DFT results

Task: estimate the SevenNet-0 (machine-learned potential) result for monoclinic AlGaIn6N6P2 (Cm).
Answer: ΔE_f -0.05 eV per atom

Q: What does HSE06+D3(BJ) give for orthorhombic zirconium triselenide (ZrSe3) (Cmcm) (at a pressure of 3 GPa)?
A: The theoretical energy gap is 0.62 eV.
When ZrSe3 (ZrSe3 type, P21/m) at ambient pressure is measured, the optical gap is 1.25 eV.

Q: What does TM give for bct indium?
A: The theoretical energy gap is 0.00 eV.
Measurements on In (I4/mmm) find a band gap of 0 eV (a metal, no gap).

Q: What does GGA-PBEsol give for Cd3PbS3Se (P4/mmm)?
A: The V/N is 21.9 Å^3/atom.

Q: What does r²SCAN give for orthorhombic SrRh2Ga2 (Fddd)?
A: The cell length a is 5.784 Å, the unit-cell parameter b is 10.51 Å, the c-axis lattice parameter is 13.40 Å, the density is 7.063 g cm⁻³ and the average nearest-neighbor distance ⟨d_NN⟩ is 2.586 Å.
In the lab, it shows a = 5.732, b = 10.513, c = 13.437 Å (X-ray diffraction, on the paper's own axes).

Task: estimate the PET-MAD-S 1.6+D3(BJ) (machine-learned potential) result for triclinic C6H12Se2 (P-1) (at a pressure of 2 GPa).
Answer: V/N 9.0 Å^3/atom

Q: What does GGA-PBEsol give for rhombohedral Pb4SnSe2Te3 (R-3m)?
A: The theoretical energy gap is 0.24 eV.

Task: estimate the HISS+SOC result for NaZnPbSb (F-43m) (on the lattice of NaHgPbSb).
Answer: theoretical energy gap 0.00 eV

Task: estimate the GGA-PBEsol result for orthorhombic Pt2Ag5Au5 (Pmmm) (-2% [010] uniaxial strain).
Answer: DOS near E_F (about ±0.4 eV) 0.383 states/eV per atom and uniaxial normal stress (compression negative) -1.554 GPa

Task: estimate the rev-vdW-DF2 result for tetragonal FeBi2 (I4/mcm) (uudd state).
Answer: magnetization M 0.00 μB per atom

Task: estimate the HSE result for tetragonal Cu2CoAl4 (P4/mmm).
Answer: bulk modulus 128 GPa

Task: estimate the HSE result for rhombohedral ZnLa2MnO6 (R-3).
Answer: magnetization M 0.30 μB per atom

Q: What does r²SCAN+rVV10 give for tetragonal Li2WS4 (I-42m)?
A: The V/N is 24.1 Å^3/atom.

Task: estimate the HSE result for orthorhombic MgGe6 (Cmcm) (remark: doubtful: it relaxed to a cell whose proportions differ from the given one's by over 8%).
Answer: V/N 22.0 Å^3/atom

Q: What does SevenNet-0+D3(BJ) (machine-learned potential) give for monoclinic C5H7N3O3 (P21/c) (remark: without LO-TO splitting)?
A: The ω_max(Γ) is 3147 cm^-1.

Q: What does HLE17 give for monoclinic NbPt2Se4STe (Cm)?
A: The DOS near E_F (about ±0.2 eV) is 0.297 states/eV per atom.